First-principles data

HSE06 predicts that Sr$_2$HfSnO$_6$ (100) (I4/m, no. 87) (5.8 Å thin film) has a computed band gap of 4.29 eV.

LDA+U predicts that Ba$_2$MoWO$_8$ (I$\bar{4}$, no. 82) has a mean electron mass of 1.84 electron masses.

r²SCAN predicts that PbFCl-type lanthanum oxide chloride (100) (10.3 Å thin film) has a computed band gap of 4.52 eV.

GGA-PBE predicts that the (11-20) surface of SiGe (P3m1) (4.0 Å film, hydrogen-capped) has a computed smallest direct gap of 2.091 eV.

AM05 predicts that dhcp lanthanum metal (0001) (P6$_3$/mmc, no. 194) (6.1 Å thin film) has a surface energy of 0.88 J/m².

GGA-PBE predicts that Mo$_3$Al$_5$ (Pmmm, no. 47) has a density of states within about 0.4 eV of the Fermi level of 0.632 states/eV per atom.

GGA-PBEsol gives Cu substituting for Cd ($\mathrm{Cu_{Cd}}$) in CdSnO$_3$ (cadmium metastannate) (Pnma, no. 62) (substitution level 1/8) a substitution energy of 2.21 eV.

mBJ gives a neutral missing N atom ($\mathrm{V_{N}}$) (next to 2 Ge and 1 Si) in GeSiN$_2$O (P1, no. 1) (30-atom host supercell) a computed gap between filled and empty levels of 1.722 eV.

GGA-PBEsol predicts that the (0001) surface of rhombohedral Sb (R-3m) (14.7 Å film) has a surface energy of 0.29 J/m².

LDA predicts that NaAuTe (11$\bar{2}$0) (P6$_3$/mmc, no. 194) (9.4 Å thin film) has an ionization potential of 5.34 eV.

r²SCAN predicts that PbSrSn$_2$O$_6$ (P4/mmm, no. 123) has a volume of 13.5 Å³ per atom.

PET-OMat-S (machine-learned potential) predicts that YVAl$_6$ (I4mm, no. 107) has an elastic constant C44 of 66.15 GPa, a Poisson's ratio (Hill average) of 0.226, a longitudinal speed of sound in a polycrystal of 6.770 km/s, a transverse speed of sound in a polycrystal of 4.027 km/s and an elastic Debye temperature of 514.5 K.

PBE+D3(BJ) predicts that ordered In$_{0.75}$Ga$_{0.25}$Se (Pm, no. 6) has an energy of formation of -0.50 eV per atom.

GGA-PBEsol predicts that N substituting for O (3-fold site) in ZrO2 (Pnma) (6.25% N) (remark: doubtful) has a largest spin moment on one atom of 0.491 μB.

PET-OMat-S (machine-learned potential) gives beta-LiPb (110) (Pm$\bar{3}$m, no. 221) (22.7 Å thin film) a surface energy of 0.41 J/m².

r2SCAN+rVV10 gives an atomically thin sheet of SnPbO$_2$ an electron affinity of 1.97 eV.

r2SCAN+rVV10 gives L12-ordered Fe$_3$Pd (111) (6.4 Å thin film) a net moment of 2.31 μB per atom.

GGA-PBEsol gives ordered Ta$_{0.125}$Nb$_{0.875}$N (Pmm2, no. 25) a density of states within about 0.4 eV of the Fermi level of 0.205 states/eV per atom.

GGA-PBEsol predicts that Sb substituting for S in a sheet of HfS2 (4.17% Sb) (remark: doubtful) has a net spin moment of the cell of 0.002 μB and a largest spin moment on one atom of 0.001 μB.

In experiments on Ru2FeSn (Fm-3m), the ordered moment is 3.16 μB (for Fe, at 15 K, by neutron diffraction, on a powder). GGA-PBEsol gives Ru2FeSn (Fm-3m) a density of states within about 0.2 eV of the Fermi level of 0.650 states/eV per atom, a mean Fermi velocity of 3.407 10⁵ m/s, a spin polarisation near the Fermi level of 60.07 % and a largest spin moment on one atom of 3.032 μB.

LDA gives the (001) surface of Li4RhH4 (I4/m) (8.1 Å film) a density of states within about 0.2 eV of the Fermi level of 0.178 states/eV per atom.

PBE+rVV10L predicts that rock-salt titanium(III) nitride (001) (Fm$\bar{3}$m, no. 225) (8.5 Å thin film) (remark: doubtful: it includes the strain energy of another functional's geometry) has a surface energy of 1.65 J/m².

GGA-PBEsol predicts that Ga$_2$NAs (11$\bar{2}$0) (P3m1, no. 156) (3.6 Å thin film) has an electron affinity of 3.29 eV.

GGA-PBEsol predicts that the (110) surface of Mn2ZnAl (P4/mmm) (7.7 Å film) has a mean distance to the nearest neighbour of 2.554 Å, a distance between the film's outermost nuclei of 5.891 Å and a shortest distance between two atoms of 2.527 Å.